r2SCAN run on MoTa7 (P4/mmm), tungsten at the molybdenum position (WMo), substitution level 1/4 finished: average DOS within approximately ±0.4 eV of the Fermi level = 1.144 states/eV per atom
r²SCAN+rVV10 run on AlMn2B2 MAB phase finished: average DOS within approximately ±0.4 eV of the Fermi level = 0.391 states/eV per atom, spin polarisation near the Fermi level = 45.04 %, largest atomic spin magnetic moment = 0.535 μB [experiment: ordered moment = 0.71 μB (for Mn, 1.6 K, neutron powder diffraction)]